Computed values

formula, symmetry, functional, atomic volume [Å3/atom], experimental value
AsI3, "R-3, No. 148", LDA, 34.2, volume = 40.19 Å³/atom (diffraction)
Sn3Se2Te, "Immm, No. 71", PBE, 29.3, -
CuAu-ordered CuGaSe2, -, PBEsol, 21.5, "CuGaSe2 (I-42d): volume = 21.76 Å³/atom (293 K, diffraction)"
TiTaVC3, "I4mm, No. 107", SevenNet-0 (machine-learned potential), 10.2, -
PrRu3C2, "P6/mmm, No. 191", PBE, 12.7, -
Fe4Ni, "I4/m, No. 87", PET-OMat-S (machine-learned potential), 11.6, -
Pb2Ge2SSeTe2, Pmm2, SevenNet-l3i5 (machine-learned potential), 29.3, -
CoPdSi2, "P2_1, No. 4", MACE-MPA-0 (machine-learned potential), 12.4, -